{"compound": "MgPt4PdSb", "space_group": "P4/mmm", "system": "ε_biax = -0.75% in the (001) plane", "method": "DFT-PBEsol", "density of states within about 0.2 eV of the Fermi level [states/eV per atom]": 0.370, "energy relative to the unstrained cell [meV/atom]": 1.592, "mean in-plane stress, positive in tension [GPa]": -1.741}
{"compound": "LaGd3Cd12", "space_group": "P-6m2", "method": "DFT (r2SCAN)", "net moment [μB/atom]": 1.40}
{"compound": "wolframite-type MgWO4", "space_group": "P2/c", "system": "under uniaxial strain of +0.75% in the [100] direction", "method": "DFT-PBEsol", "volume [Å³/atom]": 11.0, "observed": "unstrained MgWO4 (P2/c): volume 10.98 Å³/atom (diffraction)"}
{"compound": "YPtPdIn", "space_group": "P63mc", "method": "MS-PBEl", "remark": "doubtful: it includes the strain energy of another functional's geometry", "energy of formation [eV/atom]": -0.94}
{"compound": "NbRu2RhAl2", "space_group": "P4mm", "method": "hybrid DFT (HSE06)", "remark": "doubtful: it includes the strain energy of another functional's geometry", "energy of formation [eV/atom]": -0.89}
{"compound": "Sr2Pt3ZnGe4", "space_group": "P-4m2", "method": "SevenNet-l3i5 (machine-learned potential)", "lowest optical phonon at the zone centre (negative if imaginary) [cm⁻¹]": -34.91}
{"compound": "CdSnAsSb", "space_group": "Cc", "method": "MACE-MPA-0 (machine-learned potential)", "remark": "without LO-TO splitting", "top optical phonon [cm-1]": 190}
{"compound": "In4SiS3", "space_group": "P2/c", "method": "v2-sregTM", "density of states within about 0.4 eV of the Fermi level [states/eV per atom]": 0.241}
{"compound": "MoIr7", "space_group": "P-6m2", "method": "DFT-PBEsol", "bulk modulus [GPa]": 377}
{"compound": "AgCu2GaS4", "space_group": "Pmn21", "system": "-3% strain along the [001] axis, no transverse cell relaxation", "method": "DFT-PBEsol", "density of states within about 0.4 eV of the Fermi level [states/eV per atom]": 0.627, "energy relative to the unstrained cell [meV/atom]": 8.072, "uniaxial stress, positive in tension [GPa]": -4.617}
{"compound": "Cu2ZnGeS4", "space_group": "Ama2", "system": "ε_biax = -1% in the (001) plane", "method": "DFT (r2SCAN)", "theoretical band gap [eV]": 0.70, "observed": "unstrained Cu2ZnGeS4 (phase not stated): band gap 2.04 eV"}
{"compound": "SrSb4O6Br2", "space_group": "I4/mmm", "system": "ε_biax = +0.75% in the (001) plane", "method": "rVV10", "volume [Å³/atom]": 18.7}